First-principles data

When CaWO4 [I41/a] is calculated with PET-MAD (a learned potential that was trained on r2SCAN), at its own relaxed structure and not DFT's, the formation energy is -2.88 eV/atom. Measurements on it find a formation enthalpy of -1645.2 kJ/mol (single crystal, 298 K).

We ran BLYP on Mn2CaO4 [Pbcm] and found that its formation energy is -2.25 eV/atom.

We ran r2SCAN0 on Heusler SnMnNi2 [Fm-3m] and found that its formation energy is -0.23 eV/atom. As measured, it has a formation enthalpy of -119 kJ/mol (give or take 0.03, by high-temperature direct reaction calorimetry).

When beta-CrK2O4 is calculated with PBEsol, the formation energy is -2.06 eV/atom. As measured, it has a formation enthalpy of -1382.8 kJ/mol (298 K).

We ran r2SCAN on Al2FeO4 [Fd-3m] and found that its formation energy is -2.72 eV/atom. Measurements on it find a formation enthalpy of -1947.7 kJ/mol (hercynite, 298 K).

We ran optB86b-vdW on antifluorite K2Se [Fm-3m] and found that its formation energy is -1.15 eV/atom. As measured, it has a formation enthalpy of -395 kJ/mol (298 K).

When enargite-type Cu3PS4 is calculated with r2SCAN+rVV10, the formation energy is -0.38 eV/atom.

We ran vdW-DF-cx on CsCl-type TlI and found that its formation energy is -0.61 eV/atom. Measurements on TlI (Cmcm) find a formation enthalpy of -29.6 kcal/mol (single crystal, 298 K).

When Sn3HgCs2S8 [P212121] is calculated with r2SCAN, the formation energy is -0.75 eV/atom.

When BiAgCs2Br6 [Fm-3m] is calculated with r2SCAN, the formation energy is -1.31 eV/atom.

We ran r2SCAN+D4 on Mn2BiO5 [Pbam] and found that its formation energy is -1.93 eV/atom.

When Al3Sc2Y3O12 garnet is calculated with MS2, the formation energy is -3.53 eV/atom.